{"compound": "Pb3Hg3SeTe5", "space_group": "Cm", "method": "r2SCAN meta-GGA", "calculated smallest direct gap [eV]": 0.880}
{"compound": "Mg2PN3", "space_group": "Cmc21, orthorhombic", "method": "revTPSS", "calculated smallest direct gap [eV]": 4.455}
{"compound": "Pb4SbBr5", "space_group": "C2/m", "system": "on the lattice of Ba4SbBr5", "method": "DD-RSH-CAM+SOC", "calculated smallest direct gap [eV]": 0.554}
{"compound": "Na2PtC6N6", "space_group": "P-31m, trigonal", "method": "r2SCANh", "calculated smallest direct gap [eV]": 6.902}
{"compound": "zinc-blende aluminium nitride", "experiment": "AlN (F-43m): smallest direct gap = 5.93 eV (film, spectroscopic ellipsometry)", "method": "DFT-LDA", "calculated smallest direct gap [eV]": 4.460}
{"compound": "WAlO4", "space_group": "C2/m", "system": "+3% biaxial strain in the (100) plane", "method": "DD-r2SCANH", "calculated smallest direct gap [eV]": 2.688}
{"compound": "W2SSe2Te", "space_group": "P3m1, trigonal", "system": "ε_biax = +1.6% in the (0001) plane, all other strains zero", "method": "r2SCAN+D3(BJ)", "calculated smallest direct gap [eV]": 0.656}
{"compound": "Sr2SiO4", "space_group": "I4/mmm", "method": "r2SCAN meta-GGA", "calculated smallest direct gap [eV]": 5.142}
{"compound": "BaCaAl4Se4Te4", "space_group": "C222, orthorhombic", "system": "+1.5% uniaxial deformation along [010]", "method": "DFT (PBEsol)", "calculated smallest direct gap [eV]": 2.388}
{"compound": "Ga8Se5S3", "space_group": "P3m1", "system": "at 2 GPa", "method": "evGW0@PBEsol", "calculated smallest direct gap [eV]": 2.147}
{"compound": "C16H10ZnN4S4", "space_group": "C2, monoclinic", "system": "(010) in-plane biaxial strain of -1%", "method": "HSE06+D3(BJ)", "calculated smallest direct gap [eV]": 3.684, "hole mass (harmonic mean over directions) [m_e]": 3.618}
{"compound": "C6H8Cl2N2Pd", "space_group": "P2/c, monoclinic", "method": "HSE12s+SOC", "calculated smallest direct gap [eV]": 3.583, "hole mass (harmonic mean over directions) [m_e]": 1.153}